Computed values

compound	space group	case	theory	remark	result	lab value
O4ScW	Cmmm	-	r2SCAN+U	-	ρ_calc 6.93 g/cm3; decomposition energy (negative if stable) -14 meV atom⁻¹	-
Hf3O20Ti7	P21/c	-	HSE06	-	total magnetic moment per atom 0.00 μ_B/atom	-
InTe	Fm-3m	-	r2SCAN+rVV10, for the best-conducting or the mean polarisation	-	interband onset energy (interband ε₂ = 1, best-conducting or average polarisation) 1.74 eV; lowest plasmon energy ħω_p (highest-conductivity or averaged polarization) 1.64 eV	-
O10Sr4Zr3	Pbca	-	Boltzmann equation in r2SCAN	-	ratio of coherence conductivity κc to total lattice thermal conductivity κL at 300 K (BTE with the r2SCAN functional) 35.42 %; ⟨Γ/ω⟩ (phonon BTE, r2SCAN, 300 K) 3.82 %; lattice thermal conductivity (κxx + κyy + κzz)/3 at 300 K in r2SCAN 2.2 W/(m·K)	-
CrCuS2	P63mc	-	r2SCAN+rVV10	-	wavenumber of the lowest optical phonon at the Γ point 51 1/cm	-
NaSe2Ta	P63/mmc	-	r2SCAN+rVV10	-	mean atomic volume 19.9 Å^3/atom	-
rock-salt ScBi	Fm-3m	-	PBEsol	-	electron-phonon resistivity at 300 K along the direction of highest conductivity 17.88 micro-ohm cm; electrical resistivity anisotropy ratio (max/min) 1.00; Ziman resistivity ρe-ph at T = 77 K 2.79 micro-ohm cm; temperature coefficient of the phonon-limited resistivity at 300 K 0.363 % per K; Drude transport lifetime τtr at T = 300 K 32.8 fs; PBEsol plasma energy 2.89 eV	-
Cu3Sb4Tb3	I-43d	-	HSE06	4f levels left out	calculated minimum direct band gap 0.65 eV; calculated SOC-corrected band gap 0.48 eV	-
AlHSe	P42/mmc	temperature: 300, grain: 20	HSE06	-	lattice contribution to the thermal conductivity at 300 K, maximum over all directions (Boltzmann transport, HSE06) 24.91 W/(m·K); directionally averaged lattice thermal conductivity κL of the isotopically pure crystal at 300 K from the HSE06 phonon BTE 22.52 W/(m·K); 4ph share of the total scattering rate of heat-carrying phonons at 300 K (HSE06 phonon BTE) 7.3 %; cutoff MFP giving half of the total lattice thermal conductivity at 300 K by the BTE with the HSE06 hybrid functional 54.0 nm; lattice thermal conductivity κa at 300 K (Boltzmann transport, HSE06 hybrid functional) 24.91 W/(m·K); lattice thermal conductivity along the b axis at 300 K from the Boltzmann transport equation with HSE06 24.91 W/(m·K)	-
Y3NTe3	P21/c	-	HSE06	-	calculated minimum direct band gap 1.82 eV	-
delta-H2Ti(331) slab	Fm-3m	-	r²SCAN	-	work function Φ 3.62 eV	-
GeTh	Cmcm	-	r²SCAN	-	G-modulus 33 GPa; modulus of elasticity in tension 88 GPa	-
calcite-type BCrO3	-	temperature: 300, grain: 20	Boltzmann equation in r2SCAN	-	⟨Γ/ω⟩ (phonon BTE, r2SCAN, 300 K) 0.58 %; ratio of coherence conductivity κc to total lattice thermal conductivity κL at 300 K (BTE with the r2SCAN functional) 0.79 %	-
Ag4Au3Zn	P4/mmm	-	r²SCAN	-	mean atomic volume 16.9 Å^3/atom	-
Ge3P4(100) slab	Pnma	-	r²SCAN	-	surface energy γ 0.42 J/m^2	-
AlCu7	Fm-3m	-	r²SCAN	-	ρ(300 K) for 8 nm × 8 nm wire (r2SCAN, SOC-corrected where applicable) 13.3 micro-ohm cm; Drude transport lifetime τtr at T = 300 K 22.3 fs; electrical resistivity due to phonon scattering at 77 K in the Ziman approximation, using r2SCAN with any correction for spin-orbit interaction 0.52 micro-ohm cm; intraband plasma energy at the r2SCAN level 7.89 eV; d ln ρe-ph/dT at T = 300 K (r2SCAN, SOC-corrected where applicable) 0.367 % per K; ρ_max/ρ_min over directions (r2SCAN, SOC-corrected where applicable) 1.00	-
Cu2ZnTiTe4	P31	temperature: 900, doping: 19	r²SCAN	-	Nv*K* (n-type, 10¹⁹ cm⁻³, 900 K) 0.2; peak σS² along the most favorable axis relative to σS² along the least favorable axis at equal n-type doping (900 K) 1.4; p-type complexity factor Nv*K* at 900 K and p = 10¹⁹ cm⁻³ 0.7; ratio of the maximum p-type power factor along the best axis to the worst-axis power factor at the same carrier concentration and 900 K 2.4	-
AlZn	R-3m	-	r²SCAN	-	B0 90 GPa	-
FeNb2O12Ti3	Pmna	-	r2SCAN+U	-	mean atomic volume 11.0 Å^3/atom	-
Tb5BS4	I4/m	-	r2SCAN+rVV10	-	ρ_calc 7.42 g/cm3; decomposition energy (negative if stable) 7 meV atom⁻¹; total density of states (TDOS) at EF 0.26 per eV per atom	-
BiFe2GdO6	P21/m	-	HSE06	-	calculated minimum direct band gap 3.26 eV; calculated SOC-corrected band gap 3.14 eV	BiFe2GdO6 (alloy, Pnma): band gap = 1.8 eV (UV-vis absorption)
Bi2Cl2IO2(101) slab	P-1	-	r2SCAN+rVV10	-	surface energy γ 0.42 J/m^2	-
popovite (As2Cu5O10)	-	-	r2SCAN+U	without LO-TO splitting	top zone-centre optical mode 836 1/cm	-
SbTe4Y	Pm	-	r²SCAN	-	ħω_p,a 5.86 eV; plasma frequency for light polarized along b 5.73 eV; plasma frequency for light polarized along c 0.28 eV; difference between the maximum and minimum plasma frequencies (r2SCAN) 5.71 eV	-